Li4TeO5 (P-1): theory against experiment

Volume. Calculations give 9.62 Å³/atom with MACE-MPA-0 (machine-learned potential), 9.55 Å³/atom with PBE, 9.157 Å³/atom with PBEsol, 9.11 Å³/atom with r2SCAN, 9.13 Å³/atom with HSE06, 9.02 Å³/atom with r²SCANh and 9.587 Å³/atom with SevenNet-0 (machine-learned potential). Experiment gives 9.12 Å³/atom (diffraction).